{"formula": "NiSi2", "sg": "Fm-3m", "xc": "r2SCAN", "volume per atom [Å^3/atom]": 13, "measured": "volume 13.17 Å³/atom (diffraction)"}
{"formula": "rhombohedral RbPbLu4Te4", "sg": "R-3m", "xc": "r2SCAN", "volume per atom [Å^3/atom]": 32}
{"formula": "triclinic Al2TiO5", "sg": "P-1", "xc": "r2SCAN+rVV10", "volume per atom [Å^3/atom]": 9}
{"formula": "orthorhombic RbAlH2", "sg": "Cmcm", "xc": "HSE06", "volume per atom [Å^3/atom]": 22}
{"formula": "tetragonal Mn2Co2As2N", "sg": "I4/mmm", "xc": "r2SCAN", "volume per atom [Å^3/atom]": 14}
{"formula": "orthorhombic AgPt3O6", "sg": "Cmmm", "xc": "r2SCAN", "volume per atom [Å^3/atom]": 12}
{"formula": "tetragonal LiLaGeO4", "sg": "I-4", "xc": "PBE", "volume per atom [Å^3/atom]": 13}
{"formula": "trigonal RbTaF6", "sg": "P312", "xc": "PBE", "volume per atom [Å^3/atom]": 23}
{"formula": "Cs8Te3", "sg": "Pm-3m", "xc": "r2SCAN", "volume per atom [Å^3/atom]": 68}
{"formula": "Li2CaSi", "sg": "P63/mmc", "xc": "r2SCAN", "volume per atom [Å^3/atom]": 22}
{"formula": "rhombohedral MgHf5V4F30", "sg": "R-3", "xc": "r2SCAN+U", "volume per atom [Å^3/atom]": 16}
{"formula": "monoclinic W3Se2Br12", "sg": "C2/m", "xc": "r2SCAN+rVV10", "volume per atom [Å^3/atom]": 31}